Simulation summary

Crystal & Space group & Theory & Theoretical smallest direct band-gap energy E$_g$,dir [eV] & Theoretical band gap in the presence of spin-orbit coupling [eV] & Crystal density [g/cm3] & Energy relative to competing phases [meV per atom] & measured \\
\hline
K2ZnTe2 & Ibam, #72 & HSE06 & 2.95 & 2.67 & 3.65 & -44 & band gap 3.0 eV (powder, optical) \\